Within r2SCAN+rVV10, trigonal HfMo₂O₈ (hafnium molybdate) in #162 (spin polarization neglected) is found to have a V/N of 15.1 A^3/atom.
monoclinic lanthanum magnesium germanide La₄Mg₇Ge₆ in #12 was studied in PBEsol, where its V/N equals 23.2 A^3/atom. In the lab, it shows a volume of 23.76 Å³/atom (296 K, diffraction).
Ca2MgSb2 in Pnma was studied in r2SCAN+rVV10, where its V/N equals 29.4 A^3/atom.
tetragonal copper nickel manganese oxide CuNiMnO₄ in #91 was studied in r2SCAN+U, where its V/N equals 10.1 A^3/atom.
Within r²SCAN, Cu3Au-type Ni₃In is found to have a V/N of 12.7 A^3/atom.
YTe in P63/mmc was studied in r2SCAN+rVV10, where its V/N equals 29.3 A^3/atom. Experiment gives YTe (Fm-3m) a volume of 28.57 Å³/atom (diffraction).
Within r²SCAN, monoclinic uranium rhodium germanide U₂RhGe₂ in #12 is found to have a V/N of 21.1 A^3/atom.
chalcopyrite magnesium germanium phosphide was studied in optB86b-vdW, where its V/N equals 22.2 A^3/atom.
Within r2SCAN+rVV10, BaInPb in P63/mmc is found to have a V/N of 35.0 A^3/atom.
Within r²SCAN, wurtzite-stannite copper cadmium germanium sulfide is found to have a V/N of 19.8 A^3/atom. Measurements on Cu2CdGeS4 (Pmn21) find a volume of 19.85 Å³/atom (diffraction).
triclinic magnesium vanadium oxide MgV₃O₆ in #1 was studied in r2SCAN+U, where its V/N equals 11.2 A^3/atom.
monoclinic barium strontium gallium oxide Ba₇SrGa₃₂O₅₆ in #5 was studied in r²SCAN, where its V/N equals 14.9 A^3/atom.
orthorhombic intermetallic Sc₆Mg₅Sn in #65 was studied in r²SCAN, where its V/N equals 22.8 A^3/atom.
Within HSE06, monoclinic strontium bismuth titanium oxide Sr₇Bi₁₆TiO₄₈ in #12 is found to have a V/N of 15.4 A^3/atom.
Within r2SCAN+rVV10, orthorhombic ScTeSe in #63 is found to have a V/N of 26.5 A^3/atom.
Within r2SCANh, Cd2ZnSe3 in Imm2 is found to have a V/N of 26.6 A^3/atom.